## Br2Ca2CuO2, Se substitutional on Br (Se(Br)) in a sheet, substituted fraction x = 1/8
PBEsol results
density of states within about 0.4 eV of the Fermi level: 0.184 states/eV per atom

## cotunnite-type CaH2(010), 7.1 Å slab
PBEsol results
surface energy: 0.75 J/m2

## β-N4Si3(0001) (space group P63/m), 5.9 Å slab
PBE results
ionization potential: 6.16 eV

## Hf2Si, (101) surface slab, roughly 10 angstroms thick
LDA results
lattice constant a: 6.457 Å
lattice constant b: 8.234 Å
mean distance to the nearest neighbour: 2.671 Å
height between the outermost atoms: 8.470 Å

## CoGeNiSi (space group Pmn21)
PBE results
volume: 12.7 Å³/atom

## Al6Co2CuIr3(10-10) (space group P-3m1), 7.3 Å slab
PBE results
calculated band gap: 0.00 eV

## InTe (space group R3m)
PET-OMat-S+D3(BJ) (machine-learned potential) results
volume: 35.2 Å³/atom
experiment: InTe (Fm-3m): volume = 29.22 Å³/atom (diffraction)

## CeO3Sr (space group P3m1)
HSE06 results
calculated band gap: 3.63 eV

## 4H-SiC (space group P63mc), N substituting for C (site 2 of 2), 1 in 16
PBEsol results
lattice constant a: 3.075 Å
lattice constant c: 10.06 Å
mean distance from the doped site to its 4 nearest neighbours: 1.918 Å
change in volume per atom: -0.531 %

## Co4GeSi3 (space group Im-3m)
PET-OMat-S (machine-learned potential) results
formation energy: -0.29 eV/atom

## MoSSe (space group P63mc), freestanding sheet, 4 layers thick
PBE+D3(BJ) results
mean distance to the nearest neighbour: 2.445 Å
height between the outermost atoms: 21.89 Å
mean spacing of the layers: 6.214 Å

## GeSi5 (space group P-1)
RPBE results
calculated widest gap near the Fermi level: 0.638 eV
calculated gap between filled and empty levels: 0.638 eV

## CuSnO2 (space group P4mm), sheet, 2 layers
rev-vdW-DF2 results
mean distance to the nearest neighbour: 2.020 Å
height between the outermost atoms: 6.056 Å
mean spacing of the layers: 4.496 Å

## GaO8P2Sc (space group P-4)
PBEsol results
shear modulus (Hill average): 12.34 GPa
Young's modulus (Hill average): 29.66 GPa
highest zone-centre vibration of the computed cell: 1152 cm⁻¹
Poisson's ratio (Hill average): 0.202
longitudinal speed of sound in a polycrystal: 3.672 km/s
transverse speed of sound in a polycrystal: 2.244 km/s

## AuSbO4 (space group C2/c)
MACE-MPA-0+D3(BJ) (machine-learned potential) results
elastic Debye temperature: 225.1 K

## FeNNi (space group P4/mmm), neutral vacancy on the Ni sublattice (V(Ni)), vs. pure elements, 24 atoms/cell
PBE results
formation energy: 0.90 eV